{"formula": "Cd2HgSeTe2", "sg": "Cm", "case": "+2.25% [001]/[010] shear strain", "xc": "PET-OMat-S (machine-learned potential)", "elastic strain energy [meV per atom]": 1.084, "shear stress component [GPa]": 0.449}
{"formula": "ilmenite NiTiO3", "sg": "R-3", "case": "under uniaxial strain of +4.5% in the [1-100] direction, other dimensions fixed", "xc": "r2SCAN+rVV10", "remark": "not the ground state", "total magnetic moment per atom [μB/atom]": 0.40, "measured": "unstrained NiTiO3 (R-3): saturation moment per atom = 0.446 μB (in a saturating field, 1.5 K, pulsed-field magnetisation)"}
{"formula": "Ca2CuO3", "sg": "Immm", "case": "(100)-plane biaxial strain: +2%", "xc": "vdW-DF-cx", "softest optical mode frequency at q = 0 (negative if unstable) [1/cm]": 149.1}
{"formula": "Zr4GaSiC2", "sg": "P-6m2", "xc": "HSE06", "calculated energy band gap [eV]": 0.00}
{"formula": "In3Al2SbTe6", "sg": "C2/m", "xc": "r2SCAN", "ΔE_f [eV/atom]": -0.29}
{"formula": "Pt3Cu", "sg": "Cmmm", "xc": "SOGGA", "average volume per atom [Å^3/atom]": 14.0}
{"formula": "WCu3", "sg": "Pm-3m", "xc": "HSE06", "remark": "doubtful; without LO-TO splitting", "top zone-centre optical mode [1/cm]": 198}
{"formula": "TaVSn2", "sg": "I4mm", "case": "under 3 GPa", "xc": "r2SCAN", "lattice constant a [angstrom]": 3.294, "c lattice constant [angstrom]": 14.93, "density ρ [g/cc]": 9.626, "mean NN distance [angstrom]": 2.748, "minimum first-shell coordination distance d_min of Sn [angstrom]": 2.826, "distance from tin to the furthest atom in its first coordination sphere [angstrom]": 3.294}
{"formula": "Rb5InC2O6F2", "sg": "Pm", "xc": "r2SCAN", "softest optical mode frequency at q = 0 (negative if unstable) [1/cm]": -89.84, "mean high-frequency relative permittivity": 2.582, "mean long-wavelength refractive index": 1.607}
{"formula": "ScInSb2Se6", "sg": "Pm", "xc": "HSE06+D3(BJ)", "effective mass of electrons [m0]": 0.39}
{"formula": "MgY2Co2", "sg": "Immm", "case": "under 1.5 GPa", "xc": "HSE06", "calculated energy band gap [eV]": 0.00}
{"formula": "Cs2PdF3Cl", "sg": "Amm2", "xc": "r2SCAN", "static dielectric constant ε_0": 5.2}
{"formula": "GaAl2B2N5", "sg": "R3m", "xc": "PBEsol", "static dielectric constant ε_0": 10.7}
{"formula": "LuHAt2", "sg": "P6_3/mmc", "xc": "optB86b-vdW", "remark": "doubtful: it includes the strain energy of another functional's geometry", "ΔE_f [eV/atom]": -1.09}
{"formula": "Sr3In2SnGe", "sg": "Imm2", "xc": "PBEsol", "DOS within ~0.2 eV of E_F [states/eV per atom]": 0.309, "G_VRH [GPa]": 24.70, "polycrystalline Young's modulus (Hill) [GPa]": 60.91, "Poisson's ratio (Hill)": 0.233, "polycrystalline P-wave velocity [km s⁻¹]": 3.704, "polycrystalline transverse sound velocity [km s⁻¹]": 2.185}
{"formula": "Hf2ZrTiS8", "sg": "Pm", "xc": "r2SCAN+D3(BJ)", "remark": "doubtful: the cell and its end members may not have kept one structure", "enthalpy of mixing ΔH_mix from the P2/m end members HfZrS4 and HfTiS4 [meV per atom]": 7.545}
{"formula": "Sc2ZnO4", "sg": "R3m", "xc": "PBEsol", "bulk elastic modulus [GPa]": 162}
{"formula": "MgCdZn2Se2S2", "sg": "C2", "xc": "r2SCAN", "calculated energy band gap [eV]": 2.23}
{"formula": "Cu3ScS4", "sg": "Cmmm", "xc": "PET-OMat-S (machine-learned potential)", "average volume per atom [Å^3/atom]": 15.9}
{"formula": "Rb4HCl2Br", "sg": "P2/m", "xc": "r2SCAN", "average volume per atom [Å^3/atom]": 36.1}
{"formula": "CaIn2PbBr6", "sg": "R3", "case": "-1.5% uniaxial strain parallel to [0001]", "xc": "r2SCAN+SOC", "average volume per atom [Å^3/atom]": 36.7}
{"formula": "ZrMo2O8", "sg": "C2/m", "xc": "rVV10", "softest optical mode frequency at q = 0 (negative if unstable) [1/cm]": 66.32}
{"formula": "Zr3C", "sg": "Immm", "xc": "r2SCAN", "average volume per atom [Å^3/atom]": 19.3}
{"formula": "RbKCd2Cl4Br2", "sg": "I4/mmm", "xc": "HSE06", "remark": "doubtful: the cell and its end members may not have kept one structure", "enthalpy of mixing ΔH_mix from the P4/mmm end members KCdCl2Br and RbCdCl2Br [meV per atom]": 0.147}